Computed values

With HSE03, we obtain for rhombohedral ScSbO3 [R3m] a calculated band-gap energy of 4.4 eV.
Calculations on LaMn3Si2 [P6/mmm] (spins alternating (0001) planes) with GGA-PBEsol yield a calculated band-gap energy of 0.0 eV.
With HSEsol, we obtain for triclinic SnSeS [P1] ((001) biaxial strain, ε = -0.5%) a calculated band-gap energy of 1.4 eV. Experiment gives SnSeS (alloy, P-3m1) a band gap of 1.59 eV (nanostructure, diffuse reflectance).
With GGA-PBEsol, we obtain for hexagonal ScTi6Nb [P-6m2] ([1-100], [0001] shear strain component = +1.5%) a calculated band-gap energy of 0.0 eV.
With HSE06@PBE, we obtain for GeSi5N8 [Pm] (+2.4% biaxial strain in the (010) plane) a calculated band-gap energy of 5.1 eV.
With GGA-PBEsol, we obtain for tetragonal LaLuAl2O6 [I-42m] (+1% [110] uniaxial strain) a calculated band-gap energy of 3.8 eV.
With DFT-LDA, we obtain for trigonal WSSe [P-3m1] ([1-100], [11-20] shear strain component = +3%) a calculated band-gap energy of 0.7 eV. In experiments on WSSe (P3m1), the optical gap is 1.9 eV (film, 1 layer, 0 K, photoluminescence).
With GGA-PBE, we obtain for rhombohedral Ta2CoNiSi2 [R3m] ([11-20], [1-100] shear strain component = +2.25%) a calculated band-gap energy of 0.0 eV.
With HSE, we obtain for hexagonal In2VCS [P-6m2] a calculated band-gap energy of 0.0 eV.
Calculations on tetragonal K2PdCl4 [P4/mmm] ((001) biaxial strain, ε = +1.5%) with GGA-PBEsol yield a calculated band-gap energy of 1.5 eV. Experiment gives unstrained K2PdCl4 (P4/mmm) an optical gap of 1.83 eV (single crystal, 8 K, optical absorption).
Calculations on trigonal MgCd5Se3Te3 [P3m1] (uniaxially strained by +1% along [0001], zero transverse strain) with HSE06@PBE yield a calculated band-gap energy of 1.0 eV.
Calculations on α-Sn2P2O7 [P2_1/c] ((001) biaxial strain, ε = -1%) with DFT-LDA yield a calculated band-gap energy of 3.1 eV.
Calculations on AlAu [R-3m] with MS2 yield a calculated band-gap energy of 0.0 eV. In the lab, AlAu (phase not stated) shows a band gap of 0 eV (metallic, no gap).
With HSE06@PBE, we obtain for orthorhombic LiSbO2 [Pmma] a calculated band-gap energy of 2.6 eV.
With GGA-PBE, we obtain for monoclinic LuGaO3 [C2/m] a calculated band-gap energy of 3.2 eV.
With r²SCAN, we obtain for Ti3Mn3InP [Amm2] (on the lattice of Ti3Mn3InAs) (remark: doubtful) a calculated band-gap energy of 0.0 eV.
With GGA-PBEsol, we obtain for orthorhombic FeCoNi2 [Pmm2] ((100) biaxial strain, ε = -1.2%) a calculated band-gap energy of 0.0 eV.
With HSE06@PBE, we obtain for monoclinic GaAlO3 [P2_1] (+0.75% [100] uniaxial strain) a calculated band-gap energy of 5.2 eV. Experiment gives GaAlO3 (alloy, R-3c) a band gap of 6.45 eV (film, XPS energy-loss onset).
With r²SCAN, we obtain for hexagonal AgInSn2 [P-6m2] (-1% [11-20] uniaxial strain) a calculated band-gap energy of 0.0 eV.
With rev-vdW-DF2, we obtain for Pt2Mo-type VNi2 [Immm] (+2% uniaxial strain along [100], other dimensions held) a calculated band-gap energy of 0.0 eV.
With HSE, we obtain for triclinic V2O5 [P-1] ((100) biaxial strain, ε = +2%) a calculated band-gap energy of 3.0 eV. In experiments on unstrained V2O5 (orthorhombic, Pmmn), the optical gap is 2.2 eV (single crystal, optical absorption edge).
With GGA-PBEsol, we obtain for cubic Ag [Fm-3m] (uniaxially strained by +3.6% along [110], zero transverse strain) a calculated band-gap energy of 0.0 eV. Measurements on unstrained Ag (Fm-3m) find a band gap of 0 eV (a metal, no gap).
With HSE, we obtain for trigonal Al4Se3S [P3m1] a calculated band-gap energy of 2.0 eV.
Calculations on La2YTaO7 [Cmmm] with RPBE yield a calculated band-gap energy of 3.3 eV.